Calculated properties

Calculations on orthorhombic tin(IV) selenide (SnSe$_2$) in Pbcn with vdW-DF3-opt2 yield a cell volume per atom of 26.8 A^3/atom. In experiments on SnSe2 (P-3m1), the volume is 25.64 Å³/atom (diffraction). With DFT (PBEsol), we obtain for tetragonal SrIrFeB$_2$ in I$\bar{4}$m2 a cell volume per atom of 15.0 A^3/atom. Calculations on trigonal SrAg$_2$Se$_2$ in P$\bar{3}$m1 with DFT (PBEsol) yield a cell volume per atom of 23.8 A^3/atom. Calculations on LiYPtSi in F-43m with MS2 yield a cell volume per atom of 16.5 A^3/atom. With DFT (r2SCAN), we obtain for Sr4SbBr5 in C2/m a cell volume per atom of 38.7 A^3/atom. Calculations on cubic KCaCoH$_6$ in F$\bar{4}$3m with LAK yield a cell volume per atom of 11.0 A^3/atom. Calculations on monoclinic Zn$_3$BiClI$_2$ in Pm with hybrid DFT (HSE06) yield a cell volume per atom of 33.9 A^3/atom. Calculations on hexagonal SrCu$_2$Al$_9$ in P6/mmm with hybrid DFT (HSE06) yield a cell volume per atom of 18.4 A^3/atom. With DFT (LDA), we obtain for B1 barium telluride a cell volume per atom of 40.3 A^3/atom. Experimentally, BaTe (Fm-3m) has a volume of 42.62 Å³/atom (diffraction). With DFT (LDA), we obtain for cubic Sr$_4$Zn in Pm$\bar{3}$m a cell volume per atom of 44.4 A^3/atom. Calculations on Cd3GeN in Pm-3m with PET-OMat-S (machine-learned potential) yield a cell volume per atom of 19.9 A^3/atom. With hybrid DFT (HSE06), we obtain for CdIn2GeAs4 in I-42m a cell volume per atom of 26.9 A^3/atom. Calculations on rhombohedral Pd$_2$CuSn$_4$ in R$\bar{3}$m (-0.8% biaxial strain in the (10-10) plane) with HSE12 yield a cell volume per atom of 20.5 A^3/atom. With DFT (PBEsol), we obtain for monoclinic Y$_6$Ge$_3$Se$_2$S in C2/m (-0.75% biaxial strain in the (001) plane) a cell volume per atom of 23.3 A^3/atom. Calculations on tetragonal ordered Cs$_{0.5}$Rb$_{0.5}$LiTe in P4mm with rev-vdW-DF2 yield a cell volume per atom of 33.4 A^3/atom. Calculations on cubic Sc$_3$AlO in Pm$\bar{3}$m with PET-OMAD-S (machine-learned potential) yield a cell volume per atom of 16.3 A^3/atom. Calculations on cubic ScNi$_5$ in F$\bar{4}$3m (+1.6% biaxial strain in the (111) plane) with hybrid DFT (HSE06) yield a cell volume per atom of 12.3 A^3/atom. As measured, unstrained ScNi5 (P6/mmm) has a volume of 12.34 Å³/atom (diffraction). With vdW-DF-cx, we obtain for hexagonal Ti$_2$CuAg$_3$ in P$\bar{6}$m2 (-1.5% biaxial strain in the (11-20) plane) a cell volume per atom of 15.4 A^3/atom. With DFT (r2SCAN), we obtain for monoclinic CaSn$_4$Se$_3$S$_2$ in Cm a cell volume per atom of 26.4 A^3/atom. Calculations on orthorhombic ordered Rb$_{0.5}$K$_{0.5}$AuSe$_{0.5}$S$_{0.5}$ in Amm2 (+0.5% biaxial strain in the (001) plane) with SCAN+rVV10 yield a cell volume per atom of 29.5 A^3/atom. Calculations on orthorhombic LuAl$_2$N$_3$ in Imm2 with HSEsol yield a cell volume per atom of 12.1 A^3/atom. Calculations on trigonal BaTiAs$_2$O$_8$ in P$\bar{3}$ with MS0 yield a cell volume per atom of 14.7 A^3/atom. Calculations on tetragonal CdPt$_5$P in P4/mmm with TM yield a cell volume per atom of 15.5 A^3/atom. With DFT (r2SCAN), we obtain for orthorhombic WTaGeSi$_3$ in Amm2 a cell volume per atom of 14.3 A^3/atom.